Simulation summary

Formula  Symmetry  System  measured  Method  Remark  Calculated band gap Eg [eV]
Pd6Si2Ge  P-62c  -  -  GGA-PBEsol  -  0.00
ordered Hf0.75Zr0.25O2  P-42m  (001) in-plane biaxial strain of +0.8%  -  HSE06@PBE  -  6.25
ordered Cd0.25Zn0.75Se  P-43m  (001) in-plane biaxial strain of +0.8%  Cd0.25Zn0.75Se (alloy, F-43m): band gap 2.46 eV (film, 15 K, photoluminescence)  AM05  -  1.20
diamond cubic Si  Fd-3m  -  band gap 1.12 eV (cubic, 298 K)  HSE  -  1.20
NiAuIn2  P2/m  (100) in-plane biaxial strain of -1.5%  -  GGA-PBE  -  0.00
Ge5Si  P-3m1  -  -  GGA-PBEsol  -  0.19
ordered In0.75Ga0.25S  I-42m  -  -  GGA-PBE  -  0.24
cubic Rb3Bi  -  uniaxial strain ∥ [111]: +1.5%  -  HSEsol  -  0.45
ZrPtS4  P2/m  -  -  HSE06@PBE  -  1.34
ZrHfSi4  C2/m  on the lattice of ZrTiSi4  -  r²SCAN  -  0.00
cubic SrTiO3  Pm-3m  +1.2% uniaxial strain along [110]  unstrained SrTiO3 (Pm-3m): band gap 3.2 eV (298 K)  GW (G0W0@LDA)  -  3.32
LiGaAsCl  I212121  under biaxial strain of +2% in the (010) plane, other dimensions fixed  -  RPBE  -  1.20
ordered Cd0.5Zn0.5SnO3  R3  -  -  HSE06@PBE  -  2.66
Cd5Ge3O8  Cm  -  -  LDA  -  0.00
double perovskite Ba2CoMoO6  -  -  -  r²SCAN  -  0.00
Ge2As2Te5  P-3m1  -  -  HSE06@PBE  doubtful: the k-points may have missed a band edge, or a crossing of bands  0.52
ZrSiC2  R3m  at the lattice parameters of TiSiC2  -  PBE0  -  2.31
hcp Ir  -  under 10 GPa pressure  Ir (phase not stated) at ambient pressure: band gap 0 eV (metallic, no gap)  WC  -  0.00
ordered Zr0.5Ti0.5O2  Cmmm  (100) in-plane biaxial strain of -0.8%  unstrained Zr0.5Ti0.5O2 (alloy, Pbcn): band gap 3.65 eV (diffuse reflectance at room temperature)  GW (G0W0@PBEsol)  -  3.58
Hf5N5O2  C2/m  -  -  GGA-PBEsol  -  0.00
CdBe4S5  R3m  -  -  mBJ  -  2.67
ordered Mg0.5Cd0.5Te  I-42d  -  -  HSE06@PBE  -  2.34
ordered RuGe0.5Si0.5  P21  (001) in-plane biaxial strain of +1%  unstrained RuGe0.5Si0.5 (alloy, P213): band gap 0.2 eV (electrical transport)  r2SCAN+rVV10  -  0.17
GeSi5C6  P31m  +1% biaxial strain in the (10-10) plane, other dimensions held  -  GW (G0W0@PBE)  -  3.12